Simulation summary

[PET-OMat-S (machine-learned potential)] Ca2In3GaTe8 (Pm, No. 6), under biaxial strain of +1.2% in the (010) plane (remark: without LO-TO splitting): maximum zone-center phonon frequency (no LO-TO splitting) = 201 cm-1
[B3LYP] InAlPSb (Pmm2, No. 25) (remark: without LO-TO splitting): maximum zone-center phonon frequency (no LO-TO splitting) = 379 cm-1
[HSEsol] Ti4Fe (I4/m) (remark: without LO-TO splitting): maximum zone-center phonon frequency (no LO-TO splitting) = 315 cm-1
[DFT-PBEsol] RhCu4 (I4/mmm, No. 139) (remark: without LO-TO splitting): maximum zone-center phonon frequency (no LO-TO splitting) = 253 cm-1
[r²SCAN+D3(BJ)] HfSn2S3Se3 (R3), on the lattice of TiSn2S3Se3 (remark: without LO-TO splitting): maximum zone-center phonon frequency (no LO-TO splitting) = 326 cm-1
[HSE06+D3] Sr2SBr2 (R-3m, No. 166) (remark: without LO-TO splitting): maximum zone-center phonon frequency (no LO-TO splitting) = 232 cm-1
[DFT-PBEsol] zinc monoxide (R3m, No. 160), +1.5% [0001] uniaxial strain (remark: without LO-TO splitting): maximum zone-center phonon frequency (no LO-TO splitting) = 540 cm-1 [lab value: ZnO (P63mc): highest zone-centre phonon 552 cm⁻¹ (the silent B1 mode, at 10 K, by inelastic neutron scattering, on a single crystal)]
[DFT-r2SCAN] BaWSe4 (I41/amd), -2% biaxial strain in the (001) plane (remark: without LO-TO splitting): maximum zone-center phonon frequency (no LO-TO splitting) = 324 cm-1